Calculated properties

Formula  Space group  System  Theory  Remark  Result  measured
EuGa<sub>2</sub>Se<sub>4</sub>  Fddd  -  DFT-HSE06  -  volume 27.0 Å³ per atom  volume 26.18 Å³/atom (diffraction)
hexagonal phosphorus(V) oxide  R3c  -  rev-vdW-DF2  -  volume 14.3 Å³ per atom  volume 14.48 Å³/atom (diffraction)
hcp zinc metal  -  -  vdW-DF-cx  the same as without the splitting, since it has no polar mode  highest phonon at Γ with LO-TO splitting 144 cm⁻¹  -
α-anhydrous beryllium sulfate  -  -  DFT-r2SCAN  -  cohesive energy 5.00 eV per atom  -
AgAlTe<sub>2</sub> (silver aluminum ditelluride)  I-42d  -  DFT-r2SCAN  -  cohesive energy 3.19 eV per atom  -
K3B6O10Br  R3m  -  PBE0  -  formation energy -2.46 eV per atom  -
rocksalt baria  Fm-3m  -  RPBE  -  bulk modulus 62 GPa  bulk modulus 69 GPa (NaCl type, mean cation polyhedral modulus, equals crystal's by symmetry)
CeTe<sub>3</sub> (cerium tritelluride)  Cmcm  -  HSE06+D3  -  formation energy -1.24 eV per atom  -
Cs<sub>2</sub>MgSn<sub>3</sub>Se<sub>8</sub>  P2<sub>1</sub>2<sub>1</sub>2<sub>1</sub>  -  DFT-r2SCAN  -  lattice constant a 8.004 Å; lattice constant c 18.666 Å  a = 7.905, b = 12.766, c = 18.474 Å (293 K, diffraction, on the paper's own axes)
Li2B4O7  I41cd  -  r²SCAN0  -  electronic permittivity 2.42  -
monazite-type strontium selenate  -  r2SCAN-optimized structure  DFT-HSE06  -  computed band gap 5.97 eV  -
rock-salt EuSe  Fm-3m  -  DFT-HSE06  -  isotropic shear modulus 30.6 GPa; isotropic Young's modulus 74.4 GPa; isotropic Poisson's ratio 0.215; elastic constant C11 105 GPa; elastic constant C12 12.7 GPa; elastic constant C13 12.7 GPa  C11 116 GPa (cubic, 77 K), C12 12 GPa (cubic, 77 K)